Calculated properties

Formula	Space group	System	Theory	Remark	Result	measured
SnIrHfLi	F-43m, No. 216	-	PBEsol	without LO-TO splitting	highest optical phonon frequency at Γ 387 1/cm	-
calcite-type NiCO3	-	+1% uniaxial strain along [1-100]	r2SCAN	not the ground state	largest local magnetic moment (spin contribution) 1.706 μ_B; ΔE vs. the undeformed cell 0.618 meV atom⁻¹; uniaxial normal stress (compression negative) 2.426 GPa	NiCO3 (R-3c): ordered moment = 1.9 μB (for Ni, at 4.5 K, by neutron diffraction, on a powder)
Na2BaGeSSe3	Cm, No. 8	-1% biaxial strain in the (001) plane	r2SCAN	-	hole conductivity effective mass (directional harmonic mean) 1.027 m_0; ΔE vs. the undeformed cell 1.059 meV atom⁻¹; average in-plane stress (tensile positive) -0.668 GPa	-
In6TeSe2S3	P3m1, No. 156	-3% uniaxial strain along [11-20], other dimensions held	revPBE0	doubtful	calculated bandgap energy 1.22 eV	-
Sn3CdPb2S6	C2/m, No. 12	-	HSE06	-	calculated minimum direct band gap 0.746 eV	-
BiZrMg	P4/nmm, No. 129	-	PBEsol	-	volume per atom 23.8 A^3/atom	-
AgSnBi2Te4	P2/m	-	PET-MAD-S 1.6 (machine-learned potential)	-	G_Hill 13.99 GPa; Young's modulus E in the Hill approximation 37.95 GPa; Poisson's ratio ν_H in the Hill approximation 0.356; polycrystalline longitudinal sound velocity 2.871 km/s; aggregate shear-wave velocity V_S 1.357 km/s; elastic-constant Debye temperature T_D 143.9 K	-
Cs2PdF3Cl	Amm2	-	HSE06	-	calculated bandgap energy 3.91 eV	-
MgCa4Sr	P4/mmm, No. 123	-	HSE06	-	elastic modulus C33 19.24 GPa; elastic modulus C44 16.75 GPa; Poisson's ratio ν_H in the Hill approximation 0.262; polycrystalline longitudinal sound velocity 4.113 km/s; aggregate shear-wave velocity V_S 2.336 km/s; elastic-constant Debye temperature T_D 222.4 K	-
Al5RhZr	P4/mmm, No. 123	-	PBEsol	-	formation energy per atom -0.63 eV/atom	-
Co3Zn	R-3m	-	PBEsol	-	M_orb for the most magnetic atomic species 0.072 μ_B	-
Ba2ScAuSe6	Fm-3m	-	MS-PBEl	doubtful: it includes the strain energy of another functional's geometry	formation energy per atom -1.05 eV/atom	-